AM05 predicts that Al4 As1 N1 P2 in Pmm2 (remark: doubtful) has an orientationally averaged effective hole mass (harmonic average) of 0.374 m_0.

r²SCAN-L predicts that Ca1 Cl4 Ge1 in C2/m (using the CaSnCl4 cell parameters) has an orientationally averaged effective hole mass (harmonic average) of 1.448 m_0.

GLLB-SC gives Cd3 Mg3 S4 Se2 in P3m1 (ε_biax = +1.5% in the (0001) plane) an orientationally averaged effective hole mass (harmonic average) of 0.572 m_0.

LDA gives C6H12N2S4 in P-1 (2 GPa) (remark: doubtful: the gap is so narrow that the bands may be inverted) an orientationally averaged effective hole mass (harmonic average) of 1.705 m_0.

PBEsol predicts that In2 O7 Si2 in Fd-3m (ε_biax = +2% in the (001) plane) has an orientationally averaged effective hole mass (harmonic average) of 1.568 m_0, an E(ε) − E(0) of 10.64 meV atom⁻¹ and a mean in-plane stress (negative in compression) of 9.002 GPa.

r²SCAN+D3(BJ) predicts that RuO4 in C2/c (at 3 GPa) (remark: doubtful) has an orientationally averaged effective hole mass (harmonic average) of 1.819 m_0.

PBEsol predicts that Ag2 Cd1 S3 Si1 Te1 in Cm (ε_biax = +0.8% in the (001) plane) has an orientationally averaged effective hole mass (harmonic average) of 0.698 m_0, an E(ε) − E(0) of 0.438 meV atom⁻¹ and a mean in-plane stress (negative in compression) of 0.409 GPa.

HSE06 predicts that Al1 Fe1 H6 Na1 in P312 (ε_biax = +0.75% in the (0001) plane) (remark: doubtful) has an orientationally averaged effective hole mass (harmonic average) of 7.182 m_0.

rVV10 predicts that C7H8N4Te in P21 (remark: doubtful) has an orientationally averaged effective hole mass (harmonic average) of 4.523 m_0.

PBEsol predicts that 6H-SiC (remark: doubtful: the result may have an error that comes from the set-up or the analysis) has an orientationally averaged effective hole mass (harmonic average) of 0.623 m_0. In experiments on SiC (P63mc), the hole mass is 1 m_e (6H, single overall value).

rVV10 predicts that C14H10Br2 in P2_1/c has an orientationally averaged effective hole mass (harmonic average) of 4.607 m_0.

PBEsol predicts that tetragonal PbTiO3 in P4mm (+0.75% shear strain between [110] and [001]) (remark: doubtful: it relaxed to a cell whose proportions differ from the given one's by over 8%) has an orientationally averaged effective hole mass (harmonic average) of 0.477 m_0, an E(ε) − E(0) of 0.122 meV atom⁻¹ and a shearing stress of 0.410 GPa.

AM05 gives Ag3 Cu1 Hg2 S8 Si2 in P1 (1 GPa) an orientationally averaged effective hole mass (harmonic average) of 0.730 m_0.

SG4 predicts that Ge4SeTe3 in Cm (remark: doubtful) has an orientationally averaged effective hole mass (harmonic average) of 0.050 m_0.

PBEsol gives Ba1 Be2 F8 Na2 in R-3m (remark: doubtful) an orientationally averaged effective hole mass (harmonic average) of 4.020 m_0.

PBEsol+D3(BJ) gives Hg1 S6 Se2 Zn7 in P3m1 an orientationally averaged effective hole mass (harmonic average) of 0.553 m_0.

WC gives K2 Li1 Sb1 in Cmcm an orientationally averaged effective hole mass (harmonic average) of 1.573 m_0.

SG4 predicts that hemusite (Cu6SnMoS8) ([110], [001] shear strain component = +3.6%) has an orientationally averaged effective hole mass (harmonic average) of 0.543 m_0.

r²SCAN+rVV10 predicts that orthorhombic CsPbBr3 (ε_biax = -1% in the (010) plane) has an orientationally averaged effective hole mass (harmonic average) of 1.488 m_0. As measured, unstrained CsPbBr3 (Pnma) has a hole mass of 0.24 m_e (single crystal, angle-resolved photoelectron spectroscopy).

r2SCAN predicts that thortveitite (Sc2Si2O7) (5 GPa) has an orientationally averaged effective hole mass (harmonic average) of 2.830 m_0.

HSE06+D3 predicts that C1 Se2 in P4_2/mnm (remark: doubtful) has an orientationally averaged effective hole mass (harmonic average) of 0.930 m_0.

LDA gives O1-NiO2 in P-3m1 (-1.6% uniaxial strain along [1-100]) (remark: doubtful: it relaxed to a cell whose proportions differ from the given one's by over 8%) an orientationally averaged effective hole mass (harmonic average) of 3.113 m_0, an E(ε) − E(0) of 2.624 meV atom⁻¹ and a uniaxial tensile stress (negative in compression) of -5.476 GPa.

LDA predicts that Al2 C6 Cl10 N2 S4 in P-1 (0.5 GPa) has an orientationally averaged effective hole mass (harmonic average) of 2.359 m_0.

r2SCAN predicts that Ge1 Pb4 S2 Se3 in R3m has an orientationally averaged effective hole mass (harmonic average) of 0.154 m_0.